First-principles data

dizirconium silicide in I4/mcm by GGA-PBEsol → cell volume per atom 19 A^3/atom [expt.: volume 19.29 Å³/atom (diffraction)]
lead cadmium telluride PbCdTe<sub>2</sub> in R-3m by GGA-PBE → cell volume per atom 32 A^3/atom
Ge<sub>2</sub>AsP in Cm by MACE-MPA-0+D3(BJ) (machine-learned potential) → cell volume per atom 22 A^3/atom
zirconia in P4<sub>2</sub>/nmc by r²SCAN → cell volume per atom 11 A^3/atom [expt.: volume 11.13 Å³/atom (diffraction)]
Zn<sub>4</sub>SeS<sub>3</sub> in P-43m by Stillinger-Weber (force field) → cell volume per atom 21 A^3/atom
Cd3Zn3Se3TeS2 in Cm by revPBE → cell volume per atom 27 A^3/atom
iron cobalt boride FeCoB<sub>2</sub> in Amm2 by GGA-PBE → cell volume per atom 8 A^3/atom
GeSi3O8 in C2/m by GGA-PBEsol → cell volume per atom 8 A^3/atom